V15Co in Cmmm
functional: SevenNet-0 (machine-learned potential)
remark: doubtful: it relaxed to a cell whose proportions differ from the given one's by over 8%
energy of formation: -0.04 eV/atom

Cd2Be6S5Te3 in P3m1
functional: PET-MAD-S 1.6 (machine-learned potential)
elastic constant C44: 25.83 GPa
Poisson's ratio (Hill average): 0.292
longitudinal speed of sound in a polycrystal: 4.944 km/s
transverse speed of sound in a polycrystal: 2.678 km/s
elastic Debye temperature: 328.5 K

hexagonal Mn5Ge3 in P63/mcm, +2.4% biaxial strain in the (0001) plane
functional: DFT-r2SCAN
density of states within about 0.4 eV of the Fermi level: 0.423 states/eV per atom
spin polarisation near the Fermi level: -20.97 %
largest spin moment on one atom: 3.448 μB
experimental value: unstrained Mn5Ge3 (hexagonal Mn5Si3-type (D8_8), P63/mcm): ordered moment 2.35 μB (powder, for Mn, 50 K, vibrating sample magnetometry)

Mn4OsGa in C2/m
functional: PET-OMat-S (machine-learned potential)
shear modulus (Hill average): 56.89 GPa
Young's modulus (Hill average): 152.0 GPa
Poisson's ratio (Hill average): 0.336
longitudinal speed of sound in a polycrystal: 4.782 km/s
transverse speed of sound in a polycrystal: 2.378 km/s
elastic Debye temperature: 336.2 K

CdHgZn4O6 in P3m1
functional: B1WC
calculated smallest direct gap: 0.291 eV

Mo2Co3Al in Cmmm, at 6 GPa
functional: DFT-r2SCAN
density of states within about 0.2 eV of the Fermi level: 0.674 states/eV per atom

Pd2CoNiGe2 in P-4m2
functional: DFT-PBEsol
density of states within about 0.2 eV of the Fermi level: 0.431 states/eV per atom

magnesium telluride in Fm-3m, under uniaxial strain of +1% in the [001] direction
functional: DFT (LDA)
onset of strong absorption (10 per μm): 2.468 eV
reflectance at 589 nm: 33.09 %
refractive index at 589 nm: 3.708
extinction coefficient at 589 nm: 0.006
refractive index at 193 nm: 1.238
extinction coefficient at 193 nm: 2.748

MoAu3 in I4/mmm
functional: EAM (force field)
remark: doubtful: it relaxed to a cell whose proportions differ from the given one's by over 8%
lowest optical phonon at the zone centre (negative if imaginary): 81.27 cm⁻¹

MnFe2PdCo2 in P4mm
functional: r²SCAN-L
calculated band gap: 0.00 eV

α-cristobalite silicon dioxide, +1.5% shear deformation between [001] and [110]
functional: DFT-HSE06
calculated band gap: 7.41 eV
experimental value: unstrained SiO2 (phase not stated): band gap 9.0 eV (300 K)

Si2SbTe2Se in Pm
functional: optB88-vdW
density of states within about 0.4 eV of the Fermi level: 0.251 states/eV per atom